Computed values

| Compound | Symmetry | System | Theory | Calculated lowest direct band-gap energy E_dir [eV] | experimental value |
|---|---|---|---|---|---|
| CaPbTe2 | - | (11-20) film, about 9 Å thick ({110} on the underlying cubic axes) | DFT-PBE | 1.710 | - |
| trigonal AlGaSb2 | P3m1, #156 | (11-20) surface plane, d_slab = 8.8 Å | PBE0@PBE | 2.457 | - |
| Li2Bi2Se3S | Imm2 | (100) surface, 8.4 Å film | DFT (LDA) | 0.665 | - |
| monoclinic InSb3Se3Te3 | Cm, #8 | isolated sheet, 1L | PBE+D3(BJ) | 0.851 | - |
| TiO2-II | Pbcn | (100) surface, 6.8 Å film | DFT-PBEsol | 2.574 | bulk TiO2 (anatase, I41/amd): smallest direct gap 3.5 eV |
| BaCl2 | - | slab cut parallel to the (110) plane, approximately 10 Å thick, with Ca on the outermost Ba sites | HSE06@PBE | 5.650 | - |
| TaNbO5 | Pmn21 | - | DFT-HSE06 | 4.287 | - |
| rhombohedral GaF3 | - | (10-10) surface plane, d_slab = 4.3 Å | HSE06@PBE | 6.598 | bulk GaF3 (rhombohedral, R-3c): band gap 9.6 eV |
| monoclinic GeHfO4 | P2_1/m, #11 | (010) surface plane, d_slab = 5.8 Å | DFT-PBEsol | 4.387 | - |
| zinc-blende GaAs | F-43m, #216 | (110) surface plane, d_slab = 16.0 Å | DFT (LDA) | 0.756 | bulk GaAs (zincblende, F-43m): band gap 1.43 eV |
| rhombohedral GeSiC2 | R3m, #160 | (11-20) surface plane, 9.5 Å slab, dangling bonds saturated with H | BLYP+D3 | 2.445 | - |
| wurtzite InP | P6_3mc, #186 | (10-10) surface plane, d_slab = 14.6 Å | revPBE | 0.922 | InP (P63mc): band gap 1.42 eV (nanostructure, 300 K, photoluminescence) |